DFT results

Formula; Space group; System; Method; Remark; Result; experiment
Ni3Al4; C2/m; (001) surface, 4.5 Å film; AM05; -; electron work function 4.15 eV; -
zinc telluride; -; (110) surface plane, slab thickness = 6.4 Å; DFT (LDA); -; calculated smallest direct gap 1.826 eV; bulk ZnTe (zincblende, F-43m): band gap = 2.3 eV
InGa2Al2Sb5; Cm; -; DFT (PBE); -; mean Sb–neighbor distance (4 nearest neighbors) 2.725 Å; -
monoclinic Sn2Si2Ge3C; Cm, no. 8; (010) surface plane, slab thickness = 5.8 Å; DFT (r2SCAN); -; calculated band gap 0.00 eV; -
hexagonal WMo3Te8; P-6m2, no. 187; W_{Te} (q = 0) (site 3 of 4), supercell of 36 atoms; DFT (r2SCAN); -; calculated gap between the highest occupied and lowest unoccupied levels 0.000 eV; -
trigonal iridium ditelluride; P-3m1, no. 164; (10-10) surface plane, slab thickness = 3.4 Å; DFT (PBE); -; electron work function 5.13 eV; IrTe2 (P-3m1): work function = 5.3 eV (single crystal, (001) face, 298 K, photoemission secondary-electron edge)
monoclinic SnGeSiN4; Pm, no. 6; Sn_{Ge} (q = 0) (site 1 of 2), 28-atom supercell, referenced to the pure elements; DFT (PBEsol); doubtful: it includes the strain energy of another functional's geometry; formation enthalpy 1.42 eV; -
tetragonal BaZnAsF; P4/nmm, no. 129; (100) surface plane, slab thickness = 6.3 Å; DFT (LDA); -; CBM depth below vacuum 3.11 eV; -
orthorhombic CsRbO2; Imm2, no. 44; (100) surface plane, slab thickness = 8.4 Å; DFT (r2SCAN); -; surface energy γ 0.40 J/m²; -
monoclinic Pb3Sn; C2/m, no. 12; -; DFT (PBEsol); -; atomic volume 29.2 A^3/atom; -
monoclinic Mg2GeSiN4; Pc, no. 7; Ge_{Mg} (q = 0) (site 2 of 2), supercell of 32 atoms; DFT (PBEsol); -; "average outward relaxation of the first-neighbor shell around the defect 0.120 Å; maximum host-atom displacement Δr_max 0.463 Å"; -
tetragonal CsKNa2Se2; P-4m2, no. 115; -; r2SCAN+D3(BJ); -; atomic volume 35.4 A^3/atom; -
cubic CoMgCr4O8; F-43m, no. 216; N_{O} (next to 1 Co and 3 Cr), x_N = 12.5%; DFT (r2SCAN); not the ground state; "total spin moment ms of the cell 14 μB; largest single-site spin moment (m_max) 2.899 μB"; -
monoclinic MgSc2GeO6; P21/c, no. 14; (010) surface plane, slab thickness = 5.3 Å; DFT (PBEsol); -; CBM depth below vacuum 2.95 eV; -
hexagonal Sr2TlAsI2; P-6m2, no. 187; As_{Tl} (q = 0), (0001) biaxial strain ε = +0.75% (indexed on the ordered crystal's axes), 24 atoms per cell; hybrid DFT (HSE06); doubtful: the moment doesn't fit the electron count, so bands are partly filled on this k-mesh; "calculated largest gap near EF 0.886 eV; calculated gap between the highest occupied and lowest unoccupied levels 0.000 eV; total spin moment ms of the cell 3 μB; largest single-site spin moment (m_max) 1.203 μB"; -
MgZnAl4O8; F-43m; -; MACE-MPA-0+D3(BJ) (machine-learned potential); -; atomic volume 9.5 A^3/atom; -
CaZn5O6; P3m1; neutral Zn vacancy (site 3 of 5), 36-atom cell; HSEsol; doubtful; total spin moment ms of the cell 2 μB; -
monoclinic Ba2LaNbO6; C2/m, no. 12; O_{i} (q = 0), supercell of 30 atoms; DFT (PBE); -; maximum host-atom displacement Δr_max 0.842 Å; -
indium(II) sulfide; -; I_{S} in a sheet, 1 of 18 replaced; DFT (PBE); doubtful; "total spin moment ms of the cell 0.500 μB; largest single-site spin moment (m_max) 0.056 μB"; -
tetragonal GaAl3P2Sb2; P-4m2, no. 115; Sn_{P}, 1 of 8 replaced; PET-OMat-S (machine-learned potential); -; substitution energy E_sub 1.92 eV; -
orthorhombic NiPdSi2; Pmn21, no. 31; -; DFT (PBEsol); -; lowest zone-center optical phonon frequency (negative if imaginary) 110.5 1/cm; -
orthorhombic Ta2NbN3; Pmc21, no. 26; H_{i} (q = 0), 24-atom supercell, referenced to the pure elements; BLYP; doubtful: it includes the strain energy of another functional's geometry; formation enthalpy 0.92 eV; -
bronze-phase titanium(IV) oxide; -; (100) surface plane, slab thickness = 5.8 Å; revPBE; doubtful: it includes the strain energy of another functional's geometry; surface energy γ 0.17 J/m²; TiO2 (rutile, P42/mnm): mean surface energy = 2.2 J/m² (surface enthalpy)
rhombohedral BiSbTe3; R3m, no. 160; atomically thin sheet, 2-layer slab; PBE+D3(BJ); doubtful; CBM depth below vacuum 4.40 eV; -
3R-tungsten(IV) sulfide; R3m, no. 160; atomically thin sheet, 1-layer slab; vdW-DF-cx; -; CBM depth below vacuum 3.85 eV; -
hexagonal boron monoarsenide; P63/mmc, no. 194; atomically thin sheet, 4-layer slab; hybrid DFT (HSE06); -; CBM depth below vacuum 4.94 eV; -
rhombohedral potassium yttrium tetrafluoride; R-3m, no. 166; (11-20) surface plane, slab thickness = 10.1 Å; PBE0; -; CBM depth below vacuum 0.59 eV; -
Heusler MnNi2Sb; Fm-3m; (110) surface, 4.2 Å film; DFT (PBEsol); -; net magnetic moment μ 1.20 Bohr magnetons per atom; -
monoclinic CaZrTa2O8; C2, no. 5; V_{Ta} (q = 0) (site 2 of 2), supercell of 24 atoms; DFT (PBE); doubtful; "total spin moment ms of the cell 5 μB; largest single-site spin moment (m_max) 0.630 μB"; -
orthorhombic palladium diselenide; Pbca, no. 61; V_{Se} (q = 0), 24-site supercell, μ_Se at the Se-rich limit; PET-OMAD-S (machine-learned potential); doubtful: it includes the strain energy of another functional's geometry; formation enthalpy 1.29 eV; -
zinc monoselenide; -; (110) surface plane, slab thickness = 6.0 Å; HSE06@PBE; -; CBM depth below vacuum 3.44 eV; electron affinity = 4.12 eV ((110) face, photoemission ionisation energy minus band gap)
elemental gallium; -; thin film exposing the (010) face, ≈12 Å thick, Ga → As substitution at the outermost Ga sites; DFT (PBE); -; "average nearest-neighbor distance 2.585 Å; distance between the outermost atomic planes 9.594 Å; nearest-neighbor distance between a substituted site and the rest of the film 2.630 Å"; -